DFT results

We ran DFT (r2SCAN) on zircon-type lutetium(III) phosphate (I41/amd) and found that its c44 is 87.74 GPa, its polycrystalline Poisson's ratio ν (Hill average) is 0.293, its longitudinal wave speed c_L in a polycrystal is 6.432 km s⁻¹, its v_t (polycrystal) is 3.482 km s⁻¹ and its Debye temperature from elastic constants is 512.8 K. Experiment gives it a C44 of 84.6 GPa (Brillouin scattering), a Poisson's ratio of 0.31 (Hill average of elastic constants measured by Brillouin scattering), a longitudinal speed of sound of 6.4 km/s (as a Hill average, from the elastic constants), a transverse speed of sound of 3.35 km/s (as a Hill average, from the elastic constants) and a Debye temperature of 495.1 K (single crystal, from elastic constants).
When InS (Pnnm) (-0.5% biaxial strain in the (001) plane) is calculated with MACE-MPA-0 (machine-learned potential), the E_strained − E_unstrained is 0.367 meV/atom and the average in-plane stress (tensile positive) is -0.465 GPa.
When orthorhombic Zn2In2Ca (Fmmm) is calculated with DFT (r2SCAN), the cell parameter a is 6.210 angstrom, the lattice parameter b is 6.197 angstrom, the unit cell dimension c is 11.62 angstrom, the ρ is 5.950 g cm⁻³, the average nearest-neighbor distance is 2.733 angstrom and the mean In–neighbor distance (8 nearest neighbors) is 2.941 angstrom.
We ran DFT (PBEsol) on tetragonal MoY2O6 (I-42m) and found that its Hill-averaged shear modulus G_H is 36.53 GPa, its modulus of elasticity (Hill average) is 100.3 GPa, its c11 is 165.1 GPa, its c12 is 112.2 GPa and its c13 is 106.1 GPa.